First-principles data

crystal & symmetry & theory & result & lab value \\
\hline
rhombohedral GeHfLiO6Ta & R3m, No. 160 & DFT-r2SCAN & volume 13.2 Å³ per atom & - \\
AlB2-type chromium diboride & - & DFT-PBEsol & largest atomic moment 1.02 μB; magnetisation 0.00 T; size of the spin polarisation at Fermi level 0.00 %; lead of parallel spins over the best other order -31 meV per magnetic atom & ordered moment 0.5 μB (hexagonal C32 (AlB2-type), single crystal, for Cr, neutron scattering) \\